LaHfN3 (Pmmn) by hybrid DFT (HSE06) -> net moment 0.00 μB/atom
PdSeS (P21/c) by vdW-DF3-opt2 -> energy of formation -0.28 eV/atom
Br₃La₃N₂ (Cmcm) by DFT (PBE) -> volume 26.4 Å³/atom
MgMoO4 (F-43m) by hybrid DFT (HSE06) -> net moment 0.00 μB/atom
magnesium indium oxide Mg₂In₂O₅ (Cmcm) by DFT (r2SCAN) -> density 6.00 g/cm³, energy above competing phases 82 meV/atom, cohesive energy 4.76 eV/atom
barium lanthanum lutetium oxide BaLaLuO₄ (Pnma) by HSEsol -> theoretical least direct gap 5.11 eV, density 7.45 g/cm³, energy above competing phases 39 meV/atom
GdAu2 (Cmcm) by DFT (r2SCAN) -> largest atomic moment 7.09 μB, magnetisation 1.32 T, size of the spin polarisation at Fermi level 1 %, lead of parallel spins over the best other order 8.2 meV per magnetic atom
intermetallic MnCo₄Ga (Cmmm) by DFT (r2SCAN) -> density 8.53 g/cm³, cohesive energy 4.31 eV/atom, states at Fermi level 0.685 per eV per atom
strontium lead sulfide SrPb₃S₄ (Pm-3m) by r²SCAN+rVV10 -> lowest optical vibration at Γ 40 cm⁻¹, highest vibration at Γ, with the longitudinal shift 249 cm⁻¹
lead iodide PbI₂ (P-3m1) by DFT (PBE) -> volume 49.5 Å³/atom; vs observed: volume = 41.79 Å³/atom (diffraction)
Nb2Ru (I4/mmm) by DFT (r2SCAN) -> bulk modulus 227 GPa
AcCl₄H₂La (Pm) by hybrid DFT (HSE06) -> theoretical least direct gap 5.82 eV, density 3.94 g/cm³
neodymium iridium antimonide NdIrSb (P6₃mc) by DFT (r2SCAN) -> density 11.18 g/cm³, energy above competing phases 33 meV/atom, states at Fermi level 0.38 per eV per atom
Ag2FeSnS4 (I-42m) by DFT (PBE) -> largest atomic moment 3.05 μB, magnetisation 0.00 T, lead of parallel spins over the best other order -29 meV per magnetic atom
H₃NP₂S₂ (P1) by r²SCAN+D4 -> energy of formation -0.23 eV/atom
LiMgN (Pnma) by hybrid DFT (HSE06) -> theoretical band gap 3.48 eV; vs observed: LiMgN (alloy, Fm-3m): band gap = 3.3 eV
CsMnBr3 (P63/mmc), bands: r2scan by constrained RPA (on r²SCAN's bands without spin) -> repulsion U in the frontier d bands by constrained RPA 4.6 eV, Hund's coupling J in the frontier d bands by constrained RPA 0.50 eV, ratio U/W of the frontier d bands by constrained RPA 1.79, ratio of the cost of moving an electron between two ions to its orbitals' spread by hopping 6.59
sodium niobium palladium arsenide Na₂NbPdAs₂ (Pccm) by DFT (r2SCAN) -> energy of formation -0.59 eV/atom
intermetallic LiRaIr (P6₃/mmc) by DFT (r2SCAN) -> theoretical band gap 0.00 eV
thallium bismuth fluoride TlBiF₄ (P4/mmm) by DFT (r2SCAN) -> electronic permittivity by r2SCAN 3.25
CPTa₃ (Cmcm) by DFT (r2SCAN) -> energy of formation -0.76 eV/atom
Ca2C3 (Fdd2) by hybrid DFT (HSE06) -> theoretical least direct gap 2.08 eV
Mg₃Se₂Te (Imm2) by r²SCAN+rVV10 -> volume 28.3 Å³/atom
intermetallic La₂TmMg (Fm-3m) by DFT (PBE) -> density 6.05 g/cm³, energy above competing phases 54 meV/atom, states at Fermi level 1.18 per eV per atom
K2AgAuI6 (C2/m) by r²SCAN+rVV10 -> net moment 0.00 μB/atom
magnesium iron fluoride MgFeF₆ (C2/m) by r²SCAN+U (remark: the magnetic order is undecided) -> largest atomic moment 3.29 μB, magnetisation 0.48 T
C₂I₉La₅ (Iba2), gap: HSE06, wavelength: 589, thickness: 500 by r²SCAN+rVV10 with independent particles and HSE06's gap -> spread of the onset of absorption between polarisations 0.09 eV, absorption coefficient at 589 nm 16.12 per μm, limiting solar efficiency of a film 500 nm thick 23.1 %, electronic permittivity by independent particles 5.83
zirconium titanium chloride Zr₂TiCl₆ (Cm) by r²SCAN+rVV10 -> energy of formation -1.97 eV/atom
Ca2EuUN4 (I4/mmm) by DFT (r2SCAN) (remark: the magnetic order is undecided) -> largest atomic moment 6.45 μB, magnetisation 0.67 T, size of the spin polarisation at Fermi level 100 %, lead of parallel spins over the best other order 2 meV per magnetic atom
uranium vanadium oxide UVO₅ (Pma2) by r²SCAN+rVV10 -> largest atomic moment 0.86 μB, magnetisation 0.00 T, lead of parallel spins over the best other order -11 meV per magnetic atom
Co2MnFe2SnO8 (C2/m) by r²SCAN+U -> energy of formation -1.66 eV/atom
wulfenite (MoO₄Pb) by HSEsol -> net moment 0.00 μB/atom